First-principles data

Formula & Symmetry & Case & experimental value & Functional & Calculated lowest direct bandgap [eV] \\
\hline
4H-SiC & - & (10-10) facet, film thickness: 5.4 Å, termination: H & bulk SiC (3C, F-43m): smallest direct gap 6.0 eV (298 K) & PBE & 3.154 \\
CsCl-type KCl & - & (110) facet, slab thickness = 16.3 Å & bulk KCl (Fm-3m): band gap 8.7 eV & HSE06@PBE & 5.487 \\
BiSb3SeTe5 & Cm, No. 8 & - & - & HSE06@PBE & 0.607 \\
WSSe & R3m, No. 160 & 2D sheet, 2 layers thick & WSSe (alloy, P63/mmc): optical gap 1.77 eV (1 layer, micro-photoluminescence peak) & LDA & 1.273 \\
CuPt-ordered GaAlAs2 & - & - & - & HSE06 & 1.695 \\
ZnGeBr6 & R3, No. 146 & - & - & PBE+D3(BJ) & 1.440 \\
Pb2SeTe & R-3m, No. 166 & (11-20) facet, slab thickness = 8.9 Å & bulk PbSe0.5Te0.5 (alloy, Fm-3m): band gap 0.3 eV (300 K, optical gap) & PBE & 0.960 \\
WSeTe & P-3m1, No. 164 & - & - & rSCAN & 1.369 \\
Zr2O2STe & P21, No. 4 & (100) facet, slab thickness = 17.4 Å & - & HSE06@PBE & 2.389 \\
Sb4Se3Te3 & Cm, No. 8 & - & - & LDA & 0.194 \\
In4AlAs2Sb3 & Cm, No. 8 & (010) facet, slab thickness = 6.7 Å & - & HSE06 & 1.140 \\
Co2SbAsSe2 & P21, No. 4 & (001) facet, slab thickness = 11.6 Å & - & LDA & 0.231 \\